Calculations on monoclinic Pt3Nb [P2_1/m] (external pressure of 15 GPa) with r²SCAN yield a lattice constant a of 4.820 angstrom, a b of 5.483 angstrom, a length of lattice vector c of 9.195 angstrom, a density of 18.86 g/cm^3, a nearest-neighbor distance averaged over all atoms of 2.720 angstrom and a shortest Nb nearest-neighbour distance of 2.700 angstrom. In experiments on Pt3Nb (P21/m), b = 5.537 Å (on the paper's own axes). Calculations on orthorhombic ordered ScTe0.75Se0.25 [Cmmm] with r²SCAN yield a lattice constant a of 8.211 angstrom, a b of 11.61 angstrom, a length of lattice vector c of 4.086 angstrom, a density of 5.471 g/cm^3 and a nearest-neighbor distance averaged over all atoms of 2.791 angstrom. Calculations on In7GaAs4Sb4 [Pm] with r²SCAN yield a lattice constant a of 7.699 angstrom, a b of 4.438 angstrom, a length of lattice vector c of 14.76 angstrom, a density of 5.551 g/cm^3, a nearest-neighbor distance averaged over all atoms of 2.670 angstrom and a cell angle beta (conventional cell) of 100.1 degrees. With GGA-PBEsol, we obtain for tetragonal ordered Cs0.5Rb0.5H [P4/mmm] (biaxially strained by +1.2% in the (110) plane) a lattice constant a of 3.642 angstrom, a length of lattice vector c of 7.361 angstrom, a density of 3.749 g/cm^3, a nearest-neighbor distance averaged over all atoms of 3.127 angstrom, a shortest Cs nearest-neighbour distance of 3.185 angstrom and a longest Cs–neighbour distance in the first coordination sphere of 3.223 angstrom. With r²SCAN, we obtain for tetragonal Cr2B [I4/mcm] (biaxially strained by +1% in the (001) plane) a lattice constant a of 5.160 angstrom, a length of lattice vector c of 4.213 angstrom, a density of 6.800 g/cm^3, a nearest-neighbor distance averaged over all atoms of 2.164 angstrom, a shortest B nearest-neighbour distance of 2.106 angstrom and a longest B–neighbour distance in the first coordination sphere of 2.193 angstrom. In experiments on unstrained Cr2B (CuAl2 type, I4/mcm), a = 5.18, c = 4.316 Å and the density is 6.53 g/cm³ (theoretical (X-ray) density). Calculations on trigonal NbHf5C3 [P31m] with r²SCAN yield a lattice constant a of 5.631 angstrom, a length of lattice vector c of 5.241 angstrom, a density of 11.79 g/cm^3 and a nearest-neighbor distance averaged over all atoms of 2.245 angstrom. With GGA-PBEsol, we obtain for cubic AuCs [Pm-3m] (external pressure of 8 GPa) a lattice constant a of 3.822 angstrom, a density of 9.815 g/cm^3, a nearest-neighbor distance averaged over all atoms of 3.310 angstrom, a shortest Cs nearest-neighbour distance of 3.310 angstrom, a longest Cs–neighbour distance in the first coordination sphere of 3.310 angstrom and a volume change of -23.02 %. Measurements on AuCs (CsCl type, Pm-3m) at ambient pressure find a = 4.262 Å. Measurements on AuCs (CsCl type, Pm-3m) at ambient pressure find a density of 7.065 g/cm³. With r²SCAN, we obtain for tetragonal GaCuPt2 [P4/mmm] a lattice constant a of 3.966 angstrom, a length of lattice vector c of 3.549 angstrom, a density of 15.56 g/cm^3 and a nearest-neighbor distance averaged over all atoms of 2.661 angstrom.